Calculated properties

At the HSE06@PBE level, trigonal In4Se3S in P3m1, #156 shows a theoretical E_g^dir of 1.076 eV.
At the DFT (PBE) level, CaCH2O3Cl in C2/m (+1% biaxial strain in the (001) plane) shows a theoretical E_g^dir of 3.686 eV.
At the rev-vdW-DF2 level, cubic Si7Ge in P-43m, #215 shows a theoretical E_g^dir of 0.411 eV.
According to DFT (PBEsol), trigonal TiSnS4 in P3m1, #156 (+2% biaxial strain in the (0001) plane, other dimensions held) has a theoretical E_g^dir of 0.468 eV.
At the PBEsol0 level, hexagonal AuCNS in P6_3mc, #186 shows a theoretical E_g^dir of 2.554 eV.
According to r2SCAN meta-GGA, α-cesium lead triiodide has a theoretical E_g^dir of 1.730 eV.
At the HSEsol level, an ultrathin sheet of HgZnBr4 (on the lattice of CdZnBr4) shows a theoretical E_g^dir of 3.152 eV.
According to HSE06@PBE, monoclinic GaAlN2O8 in C2, #5 (+0.8% biaxial strain in the (001) plane) has a theoretical E_g^dir of 6.235 eV.
According to PBEsol+D3(BJ), GaAlN2 in P3m1 (+1% biaxial strain in the (0001) plane) has a theoretical E_g^dir of 2.790 eV.
At the DFT-LDA level, an ultrathin sheet of SnPtS2Se2 (+2% uniaxial strain in its plane, at right angles to a shortest lattice vector, other dimensions held) shows a theoretical E_g^dir of 1.263 eV.
According to GW (G0W0 from PBEsol), AlB2N3 in Cmc21 (at 16 GPa) has a theoretical E_g^dir of 6.307 eV.
At the DFT-LDA level, RuO4 in C2/c (+1.6% uniaxial strain along [001], other dimensions held) shows a theoretical E_g^dir of 2.396 eV.
According to WC, m-hafnia (-4.5% biaxial strain in the (010) plane) has a theoretical E_g^dir of 4.188 eV. Experiment gives unstrained HfO2 (monoclinic, P21/c) a smallest direct gap of 5.61 eV (powder, 300 K, diffuse reflectance).
At the GW (G0W0 from PBE) level, wurtzite SiGe in P63mc (at 2 GPa) shows a theoretical E_g^dir of 1.170 eV.
According to WC, wurtzite GaP in P63mc has a theoretical E_g^dir of 1.173 eV. Measurements on GaP (P63mc) find a band gap of 2.19 eV (nanostructure, film, 10 K, photoluminescence excitation).
At the mBJ level, β-germanium nitride in P6_3/m, #176 shows a theoretical E_g^dir of 3.009 eV.
According to HSE06@PBE, triclinic Mg4Zr2SiGeN8 in P1, #1 has a theoretical E_g^dir of 4.145 eV.
According to HSE06 hybrid DFT, rhombohedral GeSb2S2Te2 in R3m, #160 (on the lattice of SnSb2S2Te2) (remark: doubtful: the step to a band edge, which was taken from another method's bands, may not hold here) has a theoretical E_g^dir of 0.231 eV.
At the DFT (PBEsol) level, Mg5Zn2O7 in C2/m (+3% uniaxial strain along [010]) shows a theoretical E_g^dir of 3.479 eV.
According to HSE06 hybrid DFT, Ba2ScNbO6 in P4/mmm (+1% uniaxial strain along [110]) has a theoretical E_g^dir of 1.841 eV.
At the rSCAN level, monoclinic MgCdZnO3 in Cm, #8 (+1.5% biaxial strain in the (001) plane) shows a theoretical E_g^dir of 1.211 eV.
At the HSE06@PBE level, orthorhombic CsPbClI2 in Pmmm, #47 shows a theoretical E_g^dir of 3.107 eV.
According to optB86b-vdW, Ga4Br7 in R-3m has a theoretical E_g^dir of 2.074 eV.
According to WC, orthorhombic BiGaS2Te in Imm2, #44 has a theoretical E_g^dir of 1.238 eV.